With GGA-PBE, we obtain for LiBaF3 in Pm-3m a ΔEf of -3.49 eV per atom. Calculations on Cd2HgS2Se in #156 with Stillinger-Weber (force field) yield a K0 of 61 GPa. Calculations on Pb3Si2C in #119 with GGA-PBE yield an average volume per atom of 26.7 Å³ per atom. With HSE03, we obtain for a 2D form of B2PN (+3% biaxial strain in its plane) a conduction band minimum below the vacuum level of 3.01 eV. With PBE+D3(BJ), we obtain for ordered Ti0.5Zr0.5Ta0.5Nb0.5S4 in #10 an average distance from the Ti site to its 6 nearest neighbors of 2.437 angstrom. With GGA-PBE, we obtain for ordered Ga0.5Al0.5Sb in #12 (-1% biaxial strain in the (001) plane) (remark: doubtful: the k-mesh, or the interpolation on it, may be too coarse) an electronic density of states near the Fermi level (within about 0.2 eV) of 0.352 states/eV per atom and an average Fermi velocity of 9.558 10⁵ m/s. With DFT-LDA, we obtain for Ge2As2Te5 in #164 (+0.8% biaxial strain in the (0001) plane) an average volume per atom of 25.9 Å³ per atom. Calculations on KScNb2O6 (potassium scandium niobium oxide) in #123 (at 20 GPa) with GGA-PBE yield an average volume per atom of 11.7 Å³ per atom. Calculations on InSe (indium selenide) in #58 (started as P21/c) with MACE-MPA-0 (machine-learned potential) (remark: doubtful: it relaxed to a cell whose proportions differ from the given one's by over 8%) yield an average volume per atom of 28.7 Å³ per atom. With r2SCAN meta-GGA, we obtain for Ga3PAsSb in #156 (+1.5% biaxial strain in the (0001) plane) an electronic density of states near the Fermi level (within about 0.2 eV) of 0.016 states/eV per atom. With MACE-MPA-0 (machine-learned potential), we obtain for WSO6 in #123 a K0 of 214 GPa. With DFT-LDA, we obtain for zinc-blende CdS in #216 (-1.5% biaxial strain in the (001) plane) an average volume per atom of 23.7 Å³ per atom. As measured, unstrained CdS (F-43m) has a volume of 24.81 Å³/atom (diffraction).